Simulation summary

Formula, Symmetry, System, Functional, Remark, Result, measured
La2Pd4Sb3As, No. 115, -, HSE, -, density of states within about 0.4 eV of the Fermi level 0.296 states/eV per atom, -
Ag-Ga-Sn compound Ag4GaSn, No. 12, "neutral Ag_i center, 24-atom cell, from the pure elements", r²SCAN, -, defect formation energy 0.8 eV, -
HfPd3, R-3m, "(0001) surface, 18.3 Å film", GGA-PBEsol, doubtful, work function 4.9 eV, -
terbium boride (TbB12), No. 225, "(001) face, 7.4 Å film", HISS, -, net moment 0.6 μB/atom, -
zirconium boride (Zr2B), No. 160, -, GGA-PBEsol, -, energy of formation -0.5 eV/atom, -
V-Fe compound V11Fe, No. 12, "neutral v_V center (site 2 of 5), 24-atom cell, Fe-rich", r2SCAN+rVV10, -, defect formation energy 3.0 eV, -
La2Hf3O9, I23, "In substituting for Hf, 1 in 6", GGA-PBEsol, -, substitution energy 7.8 eV, -
alpha-SnSe, -, "nanosheet, 2 layers", r2SCAN+rVV10, -, electron affinity 3.5 eV, "SnSe (orthorhombic (GeS-type, Pnma)): electron affinity = 4.03 eV ((100) face, photoemission plus optical absorption)"
(010)-oriented Ti2VSi2Ge surface, No. 65, 12.8 Å film, optPBE-vdW, -, computed band gap 0.0 eV, -
MgTiRh4Zn2, P4/mmm, "Al substituting for Zn (site 1 of 2), 1 in 8", HSE, -, density of states within about 0.4 eV of the Fermi level 0.271 states/eV per atom, -
ScAlO3 perovskite, -, "Ta_Al center, 1 in 8", HSE, "doubtful: differences from other cells or methods may come from unequal k-meshes, smearings or other settings", largest spin moment on one atom 0.713 μB, -
Nb-Ir compound NbIr3, No. 221, "Ta_Ir center, 1 in 24", r²SCAN, -, lattice constant a 3.911 Å; mean distance from the doped site to its 12 nearest neighbours 2.790 Å; change in volume per atom 0.913 %, -
titanium vanadium oxide (TiVO4), No. 11, "(010) face, 7.3 Å film", HISS, -, electron affinity 4.2 eV, -
(11-20)-oriented Hf4AuC2P surface, No. 187, 8.3 Å film, r²SCAN, -, density of states within about 0.2 eV of the Fermi level 0.274 states/eV per atom, -
Pb8S3SeTe4, No. 166, -, HSE, -, computed widest gap near the Fermi level 0.999 eV; computed gap between filled and empty levels 0.999 eV, -
Sr-Mg-Rh compound SrMg2Rh, No. 160, -, GGA-PBEsol, -, volume 25 Å³/atom, -
Sr-Mg-Ga-Sn compound Sr2Mg3GaSn4, No. 115, "neutral B_i center, 30-atom cell", r²SCAN, -, largest shift of a host atom 0.862 Å, -
Ru-Ni compound RuNi7, No. 225, "Cu_Ru center, 1 in 4", GGA-PBEsol, -, density of states within about 0.4 eV of the Fermi level 1.545 states/eV per atom; spin polarisation near the Fermi level -35.21 %; net spin moment of the cell 15.78 μB; largest spin moment on one atom 0.778 μB, -
Sc-W-Cr compound ScWCr4, No. 216, -, MACE-MPA-0 (machine-learned potential), -, bulk modulus 165 GPa, -
Zn3Al3As2PS3, No. 8, -, PET-OMat-S (machine-learned potential), -, volume 21 Å³/atom, -
zinc tin selenide (Zn2SnSe4), No. 121, "In_Sn center, 1 in 5", HSE, "doubtful: the run may have ended in a false, metastable or unconverged electronic or spin state", substitution energy 0.8 eV, -
Ti-Ta-Mo compound Ti6Ta2Mo, No. 147, "(11-20) face, 3.9 Å film", r²SCAN, -, mean distance to the nearest neighbour 2.577 Å; distance between the film's outermost nuclei 2.751 Å; shortest distance between two atoms 2.409 Å, -
vanadium tin sulfide (VSnS4), No. 14, "(001) face, 9.3 Å film", GGA-PBEsol, -, computed band gap 0.0 eV, -
scandium indium aluminum nitride (ScInAl2N4), No. 156, "neutral V_Al center (site 1 of 4), 48-atom cell", HSE, "doubtful: the cell, or its vacuum, may be too small for this result", computed widest gap near the Fermi level 0.892 eV; computed gap between filled and empty levels 0.203 eV, -